Na2LiS3 in Amm2, No. 38
functional: PET-OMat-S (machine-learned potential)
volume: 21.1 A^3/atom

yttrium antimonide, film, in (001) orientation,, ~12 Å thick, outermost Y replaced by Sc
functional: PBEsol
nearest-neighbor distance averaged over all atoms: 2.949 Å
thickness between the outermost atoms: 9.266 Å
nearest-neighbour separation between a substitutional atom and the host film: 2.833 Å

ordered Hf0.5Zr0.5O2 in P21, No. 4
functional: HSE06@PBE
computed lowest direct bandgap: 6.191 eV

(111) niobium metal surface in Im-3m, No. 229, d_slab = 3.8 Å
functional: optB88-vdW
remark: doubtful: it includes the strain energy of another functional's geometry
surface energy γ: 2.60 J/m^2
measured: Nb (Im-3m): mean surface energy = 2.1 J/m² (high temperature, near melting point)

galena (lead(II) sulfide), (001)-oriented surface, d_slab = 12.1 Å
functional: HSE06@PBE
E_vac − E_CBM: 3.05 eV
measured: PbS (Fm-3m): electron affinity = 4.6 eV (300 K)

Ta2Ga3 in P4/m, No. 83
functional: PET-MAD-S 1.6 (machine-learned potential)
lowest q = 0 optical phonon frequency ν_opt (minus sign if imaginary): 84.39 1/cm

(001) RuRhO4 surface in P21/c, No. 14, d_slab = 10.3 Å
functional: MACE-MPA-0 (machine-learned potential)
surface energy γ: 1.25 J/m^2

ordered Mg0.25Zn0.75O in Pm-3m, No. 221, neutral Mg-on-Zn antisite defect, supercell of 32 atoms
functional: r²SCAN
average displacement of first-nearest-neighbor atoms away from the defect site: -0.025 Å
largest atomic shift in the host crystal: 0.026 Å

(0001) MoSnSi surface in P3212, No. 153, d_slab = 7.0 Å
functional: r²SCAN
surface energy γ: 1.35 J/m^2

Sn4Si3Ge5 in Cm, No. 8
functional: r²SCAN
DOS near E_F (about ±0.4 eV): 0.042 states/eV per atom

rock-salt LaSb in Fm-3m, neutral La vacancy, 32-atom cell
functional: r²SCAN
DOS near E_F (about ±0.4 eV): 0.340 states/eV per atom

PbNi3SnS2 in R-3m, Ga substituting for Pb, 1 in 4
functional: PBE
ΔE_sub: -0.19 eV

HfTiN in Cmmm, neutral N vacancy (next to 2 Hf and 4 Ti), 24-atom cell
functional: PBE
average displacement of first-nearest-neighbor atoms away from the defect site: 0.045 Å
largest atomic shift in the host crystal: 0.096 Å

ordered Sc0.25In0.75N in Pm-3m, No. 221
functional: PBEsol
θ_D from the mean sound velocity: 544.1 K

PdHfO3 in R-3, No. 148
functional: PBE
remark: doubtful: the cell's symmetry or starting geometry may have kept it from a lower structure
computed energy band gap: 0.00 eV

(100) ordered ZnS0.8Se0.2 surface in Imm2, No. 44, d_slab = 3.8 Å
functional: PBE0@PBE
VBM depth below vacuum: 7.25 eV

tantalum(IV) sulfide in R-3m, No. 166, ultrathin sheet, N = 5 layers
functional: r2SCAN+rVV10
workfunction: 5.18 eV
measured: TaS2 (P63/mmc): work function = 5.6 eV

In2GaNAs2 in P3m1
functional: PBE
lattice parameter a: 3.992 Å
lattice parameter c: 9.914 Å

PbSnI6 in R3, sheet, 1 layer
functional: r2SCAN+D3(BJ)
VBM depth below vacuum: 6.45 eV

copper(II) oxide in P42/mmc, No. 131
functional: PBE
DOS near E_F (about ±0.4 eV): 0.575 states/eV per atom

(100) YCo2Ge2 surface in I4/mmm, No. 139, d_slab = 5.9 Å
functional: r²SCAN
workfunction: 4.15 eV

Ge2PBr, I substituting for Br in a sheet, 1 in 8
functional: PBEsol
remark: doubtful
E_vac − E_CBM: 4.20 eV

Sn2Si3 in R3m, neutral Si vacancy (site 2 of 6), 30-atom cell
functional: AM05
DOS near E_F (about ±0.4 eV): 0.206 states/eV per atom

Sc2MgS4 in Fd-3m, No. 227
functional: PET-OMAD-S (machine-learned potential)
enthalpy of formation: -1.84 eV/atom